DFT results

[HSE06@PBE] W3MoSe8 (tungsten molybdenum selenide) (Pmm2), uniaxially strained by +3% along [010]: calculated smallest direct gap = 1.520 eV
[DFT-PBE] cubic PbTiO3 (Pm-3m), at 7.5 GPa: calculated band gap = 1.59 eV
[DFT (LDA)] PtZrTiS6 (platinum zirconium titanium sulfide), two-dimensional crystal: calculated smallest direct gap = 1.134 eV
[DFT-HSE06] β-InSe (P6_3/mmc): calculated smallest direct gap = 0.975 eV; vs experiment: band gap = 1.34 eV (single crystal, 17 K, optical absorption edge)
[DFT-PBE] Be (P6_3/mmc), under biaxial strain of -0.8% in the (0001) plane: calculated band gap = 0.00 eV; vs experiment: unstrained Be (P63/mmc): band gap = 0 eV (a metal, no gap)
[rVV10] AlInAs2 (aluminum indium arsenide) (P-3m1), at 2 GPa: calculated band gap = 0.00 eV
[DFT-PBE] NaMgSb (P4/nmm), -2.4% biaxial strain in the (001) plane: lattice constant a = 4.546 Å, lattice constant c = 7.803 Å, density = 3.482 g/cm³, mean distance to the nearest neighbour = 3.003 Å, shortest distance from Mg to its first shell of neighbours = 2.895 Å, longest distance from Mg to its first shell of neighbours = 3.600 Å; vs experiment: unstrained NaMgSb (P4/nmm): a = 4.653, c = 7.64 Å (diffraction)
[PBE+D3(BJ)] alpha-Ga2O3, at 1.5 GPa: volume = 10.0 Å³/atom; vs experiment: Ga2O3 (C2/m) at ambient pressure: volume = 10.44 Å³/atom (273 K, diffraction)
[DFT-r2SCAN] PbO (lead oxide), two-dimensional crystal, +2% uniaxial strain along the shortest lattice vector, other dimensions fixed: electron affinity = 1.87 eV
[Stillinger-Weber (force field)] Zn5S4Se (R3m), uniaxially strained by +2% along [0001]: energy relative to the unstrained cell = 2.004 meV/atom, uniaxial stress, positive in tension = 1.547 GPa
[DFT-PBE] FeIr3 intermetallic (Pm-3m) (remark: not the ground state): elastic constant C44 = 197.3 GPa, largest spin moment on one atom = 2.810 μB, Poisson's ratio (Hill average) = 0.258, longitudinal speed of sound in a polycrystal = 5.143 km/s, transverse speed of sound in a polycrystal = 2.937 km/s, elastic Debye temperature = 403.3 K
[PBEsol+D3(BJ)] LiAg2Cd (Fm-3m): calculated band gap = 0.00 eV
[MACE-MPA-0 (machine-learned potential)] Na2SrV4O12 (sodium strontium vanadium oxide) (P4/nbm), uniaxially strained by +3% along [110]: volume = 15.9 Å³/atom; vs experiment: unstrained Na2SrV4O12 (P4/nbm): volume = 14.77 Å³/atom (diffraction)
[SevenNet-0 (machine-learned potential)] YSi (yttrium silicide) (Pm-3m): formation energy = -0.61 eV/atom; vs experiment: YSi (Cmcm): formation enthalpy = -135 kJ/mol, or -0.698 eV/atom (298 K)
[PW91] hexagonal TiB2: density of states within about 0.2 eV of the Fermi level = 0.132 states/eV per atom
[DFT (LDA)] CdScS2Cl (P2/m): formation energy = -1.23 eV/atom
[optB88-vdW] TaW2MoN4 (tantalum tungsten molybdenum nitride) (P-3m1), -2.4% biaxial strain parallel to (0001), zero out-of-plane strain: density of states within about 0.2 eV of the Fermi level = 0.401 states/eV per atom
[HSE06@PBE] BiSb3Se2Te4, two-dimensional crystal, in-plane strain: +0.5%, biaxial: ionization energy = 5.39 eV
[DFT-r2SCAN] NaScF4 (sodium scandium fluoride) (P-6), under biaxial strain of +2% in the (11-20) plane: energy relative to the unstrained cell = 3.844 meV/atom, mean in-plane stress, positive in tension = 3.209 GPa
[DFT-PBEsol] GaAl6N7 (gallium aluminum nitride) (R3m), under biaxial strain of -0.5% in the (0001) plane: volume = 10.5 Å³/atom
[DFT (LDA)] half-Heusler ScNiSb (F-43m) (remark: doubtful: the gap is so narrow that the bands may be inverted): mean electron effective mass = 0.79 m_e
[DFT-PBE] GaSb (gallium antimonide) (Immm): volume = 24.3 Å³/atom
[DFT (LDA)] Co3NiCu3Zn intermetallic (P-6m2): density of states within about 0.2 eV of the Fermi level = 0.765 states/eV per atom, spin polarisation near the Fermi level = -53.26 %, largest spin moment on one atom = 1.510 μB
[optB88-vdW] fcc Au: bulk modulus = 147 GPa; vs experiment: bulk modulus = 167 GPa (fcc, commercial purity)
[DFT-PBEsol] GeSiN2O (P21), +1.5% biaxial strain in the (010) plane, other dimensions held (remark: without LO-TO splitting): highest zone-center phonon frequency = 972 cm-1
[PET-MAD-S 1.6 (machine-learned potential)] Sn2HfTiO6 (tin hafnium titanium oxide) (Amm2), uniaxially strained by -1.2% along [001]: energy relative to the unstrained cell = 0.674 meV/atom, uniaxial stress, positive in tension = -1.318 GPa
[DFT-PBEsol] spinel Sn3N4: calculated smallest direct gap = 0.468 eV; vs experiment: band gap = 1.55 eV (γ, spinel)
[GW (G0W0@PBEsol)] Al2AsSb (P3m1): calculated smallest direct gap = 1.041 eV
[DFT-PBEsol] Au2In intermetallic (P6_3/mmc): formation energy = -0.13 eV/atom
[rev-vdW-DF2] SnPb4SSe4 (I4mm), uniaxially strained by -1% along [100]: lattice constant c = 30.50 Å, density = 7.601 g/cm³, mean distance to the nearest neighbour = 3.017 Å, shortest distance from Pb to its first shell of neighbours = 2.979 Å, longest distance from Pb to its first shell of neighbours = 3.144 Å, mean transverse strain = 0.328 %
[SevenNet-0+D3(BJ) (machine-learned potential)] HfZrS4 (hafnium zirconium sulfide) (P2/m), under biaxial strain of -2% in the (100) plane: volume = 21.1 Å³/atom
[DFT-PBE] Li2InFeO4 (I-4m2), +3.6% shear strain between [100] and [001]: net magnetic moment = 0.51 μB/atom